Simulation summary

Within HSE06, As1 Cu1 Pd1 (space group P4/nmm) is found to have a theoretical band-gap energy of 0.0 eV.

Within LDA, Ge5 Si1 (space group P3m1) ([0001] axis strained uniaxially by +1.6%) (remark: doubtful: the gap is so narrow that the bands may be crossed or inverted) is found to have a theoretical band-gap energy of 0.1 eV.

Within HSE06, Ag1 Cu5 (space group Cmmm) is found to have a theoretical band-gap energy of 0.0 eV.

Within PBEsol, In2 Mg2 Sr1 (space group I4/mmm) is found to have a theoretical band-gap energy of 0.0 eV.

Within HSE06, PdPt2Al3 (space group P4/mmm) is found to have a theoretical band-gap energy of 0.0 eV.

Hg1 Se1 (space group P3₂21) (-2.25% strain along the [11̄00] axis, no transverse cell relaxation) was studied in SCAN0, where its theoretical band-gap energy equals 2.8 eV. Experiment gives unstrained Hg1 Se1 (F-43m) a band gap of 0.0 eV (zero-gap material).

B1 Ga1 P2 (space group R3m) (+1% (101̄0) biaxial strain) was studied in HSE06, where its theoretical band-gap energy equals 1.1 eV.

Within LDA, As2 Ba1 Ge1 O8 (space group C2/m) is found to have a theoretical band-gap energy of 3.1 eV.

ordered Ge₀.₅Si₂Sn₀.₅C₂ (space group I4̄) was studied in TASK, where its theoretical band-gap energy equals 1.5 eV.

Within r2SCAN+SOC, La1 Ni2 Sc1 Sn2 (space group P3̄m1) (pressurized to 1 GPa) is found to have a theoretical band-gap energy of 0.0 eV.

ordered Ge₀.₂₅Si₀.₇₅ (space group C2/m) was studied in GFN1-xTB (tight binding), where its theoretical band-gap energy equals 0.3 eV.

Within HSE12s+SOC, GeSiC (space group P3m1) is found to have a theoretical band-gap energy of 0.0 eV.

Ag1 Na1 Rb2 Se4 Ti1 (space group C222) (pressurized to 4 GPa) was studied in HSE06, where its theoretical band-gap energy equals 2.1 eV.

Within TM, In1 La1 N1 Sc2 (space group P4/mmm) is found to have a theoretical band-gap energy of 0.0 eV.

2H-CuGaO₂ (space group P6₃/mmc) was studied in HSE06, where its theoretical band-gap energy equals 2.4 eV. When CuGaO2 (phase not stated) is measured, the optical gap is 3.6 eV (direct absorption edge, at F and L points).

Within HSE06, MoO2 (space group Fm-3m) is found to have a theoretical band-gap energy of 2.5 eV.

Within r2SCAN+D4, ordered Zn₀.₂₅Mg₀.₇₅Se₀.₂₅Te₀.₂₅S₀.₅ (space group Pmm2) is found to have a theoretical band-gap energy of 2.1 eV.

ordered W₀.₄Mo₀.₆ (space group I4/mmm) was studied in HSE06, where its theoretical band-gap energy equals 0.0 eV.

Ni1 Rh5 (space group P4/mmm) ([001] axis strained uniaxially by -2%) was studied in PBEsol+DMFT, where its theoretical band-gap energy equals 0.0 eV.

Within HSE06, SnGe3Se3Te (space group Pm) (-1.6% biaxial strain in the (001) plane) is found to have a theoretical band-gap energy of 0.7 eV.

La1 Pd1 Pt1 Y1 (space group F4̄3m) was studied in OFR2, where its theoretical band-gap energy equals 0.0 eV.

Within LDA, Ag2BiGaO4 (space group P-3m1) is found to have a theoretical band-gap energy of 0.5 eV.

CaLa2TiO6 (space group R3) (on the lattice of CaLa2HfO6) was studied in HSE06, where its theoretical band-gap energy equals 5.2 eV.

Within HSE06, H1 Li1 Se1 (space group Cc) ([001] axis strained uniaxially by +1.6%) is found to have a theoretical band-gap energy of 3.9 eV.

Cs2Al2As2S (space group C2/m) (on the lattice of Cs2Al2P2S) was studied in PBEsol+D3(BJ), where its theoretical band-gap energy equals 1.4 eV.

Within SCAN0, Au1 Cu1 In2 O4 (space group P6̄m2) is found to have a theoretical band-gap energy of 2.2 eV.

Mg2 N2 Zn1 (space group I4/mmm) (+2% strain along the [100] axis, no transverse cell relaxation) was studied in PBE0-1/3, where its theoretical band-gap energy equals 2.5 eV.

Within M06-SX, Be3 Cd1 Se2 Te2 (space group R3m) is found to have a theoretical band-gap energy of 2.6 eV.

Within LDA, ordered YScSe₁.₅S₀.₅ (space group Pm) (-2% (001) biaxial strain) is found to have a theoretical band-gap energy of 0.0 eV.

Ag2ZnGa (space group I-4m2) was studied in LDA, where its theoretical band-gap energy equals 0.0 eV.

Within rSCAN, Ga2 Zr1 (space group P6/mmm) is found to have a theoretical band-gap energy of 0.0 eV.

wurtzite BP (+1.5% (101̄0) biaxial strain) was studied in r²SCAN, where its theoretical band-gap energy equals 1.2 eV. Measurements on unstrained BP (F-43m) find a band gap of 2.1 eV.